Computed values

Crystal; Symmetry; Case; Method; Result; experimental value
BaCaF2Br2; R3m; -; PBE; mean electron effective mass 0.45 m_e; -
Y3AlO6; Cm; -1.2% biaxial strain in the (001) plane; PBEsol; "longest distance from Y to its first shell of neighbours 2.463 Å; strain normal to the (001) plane 0.608 %"; -
Hf2SSe3; P3m1; -1% (0001) biaxial strain; PBE+D3(BJ); volume 23.2 Å³/atom; -
CaCu2O2; I41/amd; -1.6% uniaxial strain along [110]; PBE; volume 13.4 Å³/atom; -
YCl3; R-3; at 1 GPa; optB88-vdW; volume 27.8 Å³/atom; YCl3 (C2/m) at ambient pressure: volume 31.05 Å³/atom (diffraction)
SnPt3Nb3GeSi2; Pm; -; r2SCAN; mean distance from the Pt site to its first shell of neighbours 2.605 Å; -
SnSi4Ge5; I-4m2; -1% uniaxial strain parallel to [110]; GFN1-xTB (tight binding); "energy relative to the unstrained cell 0.528 meV/atom; uniaxial stress, positive in tension -0.698 GPa"; -
NbW3S7Se; P3m1; -; r2SCAN; density of states within about 0.4 eV of the Fermi level 0.204 states/eV per atom; -